Simulation summary

When Sn₃CdS₂Se₂ in #166 (-1% biaxial strain in the (0001) plane) is calculated with PET-OMAD-S (machine-learned potential), the volume is 23.7 Å^3/atom.
We ran rev-vdW-DF2 on η2-CuAl (-1.2% biaxial strain in the (001) plane) and found that its mean density of states in a window of roughly ±0.2 eV centred on EF is 0.194 states/eV per atom.
When ordered Ge₀.₅Si₀.₅O₂ in #65 (on the lattice of SnSiO4) is calculated with DFT-PBEsol (remark: without LO-TO splitting), the highest optical phonon frequency at Γ is 710 cm⁻¹.
When ordered W₀.₅Mo₀.₅S₂ in #187 is calculated with DFT (LDA), the volume is 17.0 Å^3/atom.
We ran DFT-PBEsol on AlSc₄YN₆ in #8 and found that its volume is 11.3 Å^3/atom.
We ran DFT-PBEsol on AgLuS₂ in #141 (+1.6% biaxial strain in the (100) plane) and found that its cell length c is 11.69 Å, its density ρ is 7.007 g/cm^3, its average nearest-neighbour interatomic distance is 2.652 Å, its smallest first-neighbour distance of lutetium is 2.626 Å, its maximum distance from Lu to its first-shell neighbors is 2.705 Å and its lattice strain Δd/d0 of the (100) planes is -1.176 %.
When ScGe₂TaO₆ in #225 (at 3 GPa) is calculated with DFT-r2SCAN, the electron effective mass m* is 0.30 m0.
We ran DFT (LDA) on ZrHfSi₂O₈ in #119 (-3% biaxial strain in the (001) plane) and found that its volume is 10.2 Å^3/atom.
We ran GFN1-xTB (tight binding) on Mo₂W₂SSe₇ in #156 and found that its mh* (harmonic average over directions) is 0.899 m0.
We ran DFT-PBE on PbTiBa₂O₆ in #38 and found that its electron effective mass m* is 0.77 m0.
We ran DFT-r2SCAN on ordered InP₀.₅Sb₀.₅ in #156 (remark: without LO-TO splitting) and found that its highest optical phonon frequency at Γ is 296 cm⁻¹.
When Zn₂Mg₆CN in #123 is calculated with PBE+D3, the mean density of states in a window of roughly ±0.2 eV centred on EF is 0.330 states/eV per atom.
Experiment gives unstrained ZnCd3O4 (alloy, Fm-3m) an optical gap of 2.8 eV. We ran r2SCAN+D4 on ZnCd3O4 in P-43m (+1.5% uniaxial strain along [001]) and found that its calculated VBM–CBM gap is 0.17 eV.
In experiments on LaFeO3 (Pnma), the ordered moment is 4.6 μB (for Fe). We ran AM05 on cubic lanthanum iron oxide in #221 and found that its mean density of states in a window of roughly ±0.2 eV centred on EF is 0.477 states/eV per atom, its spin polarization near the Fermi level is -63.06 % and its max. atomic spin moment ms is 2.435 μ_B.
As measured, ScNaSe2O6 (Pnma) has a volume of 14.24 Å³/atom (298 K, diffraction). We ran DFT-PBEsol on ScNaSe₂O₆ in #62 and found that its volume is 14.2 Å^3/atom.
We ran DFT-PBEsol on InAlO3 in P63/mmc (+1% uniaxial strain along [0001], other dimensions held) (remark: without LO-TO splitting) and found that its highest optical phonon frequency at Γ is 738 cm⁻¹.
In the lab, Mg0.5Zn0.5O (alloy) shows a band gap of 4.5 eV (film, metastable solid solution). We ran HSE06@PBE on ordered Mg₀.₅Zn₀.₅O in #8 and found that its calculated VBM–CBM gap is 3.58 eV.
We ran DFT (LDA) on NiCoFe₆ in #123 (on the lattice of Fe6PtNi) and found that its calculated VBM–CBM gap is 0.00 eV.
Measurements on AgGaTe2 (I-42d) find a volume of 29.51 Å³/atom (diffraction). When chalcopyrite silver gallium ditelluride is calculated with PBEsol+D3(BJ), the volume is 28.7 Å^3/atom.
When ScGeSbTe4 in R3m (-2% biaxial strain in the (0001) plane) is calculated with r2SCAN+rVV10, the E_strained − E_unstrained is 6.156 meV atom⁻¹ and the ⟨σ∥⟩ (tension positive) is -1.665 GPa.
We ran r2SCAN+rVV10 on marcasite-type ruthenium diphosphide in #58 and found that its Debye temperature (elastic) is 671.3 K.
When Ru₆GeAs in #166 is calculated with revPBE, the mean density of states in a window of roughly ±0.2 eV centred on EF is 1.164 states/eV per atom.
We ran mBJ on lithium hexafluorophosphate in #148 and found that its calculated VBM–CBM gap is 11.12 eV.
When M-yttrium orthotantalate in #15 is calculated with DFT-r2SCAN (remark: doubtful: it includes the strain energy of another functional's geometry), the energy relative to the C2/m phase is -93.81 meV atom⁻¹.